We ran HSE06@PBE on hexagonal GaInO₃ (P6₃/mmc) (external pressure of 6 GPa) and found that its calculated Eg (direct) is 3.654 eV. Experimentally, GaInO3 (β-Ga2O3 type, C2/m) at ambient pressure has a band gap of 3.3 eV (approximate).
We ran r²SCAN on Mg₂SrSb₂ (P3̄m1) (fixed CaMg₂Sb₂ cell) and found that its calculated Eg (direct) is 2.020 eV.
We ran PBE0 on NaCl-type SrSe (external pressure of 4 GPa) and found that its calculated Eg (direct) is 4.615 eV. When SrSe (NaCl type, Fm-3m) at ambient pressure is measured, the smallest direct gap is 4.47 eV (single crystal, 2 K, direct gap at X point).
When fluorite-type SrCl2 (Fm-3m) (at 1 GPa) is calculated with optB88-vdW, the calculated Eg (direct) is 5.537 eV. Measurements on SrCl2 (Fm-3m) at ambient pressure find a band gap of 7.5 eV (Cl K and L2).
We ran r²SCAN on BN (F-43m) (at 16 GPa) and found that its calculated Eg (direct) is 9.770 eV. When BN (hexagonal layered, P63/mmc) is measured, the smallest direct gap is 6.36 eV (film, 300 K, photocurrent excitation spectroscopy).
When O3-type CoNaO₂ (under biaxial strain of +1% in the (0001) plane, other dimensions fixed) is calculated with r²SCAN, the calculated Eg (direct) is 1.781 eV.
When CaI2 (Pnnm) is calculated with PBE0@PBE, the calculated Eg (direct) is 5.426 eV.
We ran GW (G0W0@PBE) on 2H-SiC (P6₃mc) (external pressure of 2 GPa) and found that its calculated Eg (direct) is 5.017 eV. Experiment gives SiC (3C, F-43m) at ambient pressure a smallest direct gap of 6.0 eV (298 K).
When Be₂CaP₂ (P3̄m1) is calculated with PBEsol+D3(BJ), the calculated Eg (direct) is 1.346 eV.
We ran GW (G0W0@LDA) on rock-salt CaS (external pressure of 2 GPa) and found that its calculated Eg (direct) is 4.933 eV. In the lab, CaS (Fm-3m) at ambient pressure shows a smallest direct gap of 5.3 eV.
We ran GGA-PBEsol on AlBNP (P3m1) (uniaxial strain ε = +1% along [112̄0]) and found that its calculated Eg (direct) is 1.187 eV.
When ordered In₀.₂₅Ga₀.₇₅P (P4̄m2) (fixed InGa₃As₄ cell) is calculated with LAK, the calculated Eg (direct) is 1.058 eV.
We ran PBE0@PBE on Cd₂CaP₂ (P3̄m1) (under biaxial strain of +2.4% in the (0001) plane, other dimensions fixed) and found that its calculated Eg (direct) is 2.025 eV. Measurements on unstrained Cd2CaP2 (P-3m1) find a band gap of 1.58 eV (powder, photoluminescence).
When Ge3Si (P-4m2) (+3% biaxial strain in the (001) plane, other dimensions held) is calculated with PBE0, the calculated Eg (direct) is 1.347 eV.
When rock-salt MgS is calculated with r2SCANh, the calculated Eg (direct) is 5.318 eV.
When rock-salt CaTe (Fm3̄m) is calculated with LDA, the calculated Eg (direct) is 2.420 eV.
When B₂AlSb₃ (I4̄m2) is calculated with GLLB-SC, the calculated Eg (direct) is 0.379 eV.
When GaAl2P2As (I-4m2) is calculated with GGA-PBEsol, the calculated Eg (direct) is 1.602 eV.
When ordered Sc₀.₅Al₀.₅N (R3̄m) (ε_biax = +0.8% in the (0001) plane) is calculated with GLLB-SC, the calculated Eg (direct) is 3.997 eV.
When half-Heusler LiZnAs (F-43m) (-3% biaxial strain in the (001) plane, other dimensions held) is calculated with TPSS, the calculated Eg (direct) is 1.014 eV. As measured, unstrained LiZnAs (F-43m) has a band gap of 1.5 eV (direct).
When vacancy-ordered double perovskite SnRb₂Cl₆ (Fm3̄m) (external pressure of 1.5 GPa) is calculated with HSE06@PBE, the calculated Eg (direct) is 3.745 eV. In experiments on SnRb2Cl6 (Fm-3m) at ambient pressure, the optical gap is 4.42 eV (powder, diffuse reflectance).
We ran GW (G0W0@PBE) on InP (uniaxially strained by +1.5% along [001], zero transverse strain) and found that its calculated Eg (direct) is 1.165 eV. Measurements on unstrained InP (F-43m) find a band gap of 1.35 eV (300 K).
When Si2N2O (Cmc21) is calculated with PBE0@PBE, the calculated Eg (direct) is 7.258 eV.
When ordered Mg₀.₅Hg₀.₅S (P4̄m2) (ε_biax = +1% in the (001) plane) is calculated with WC, the calculated Eg (direct) is 1.051 eV.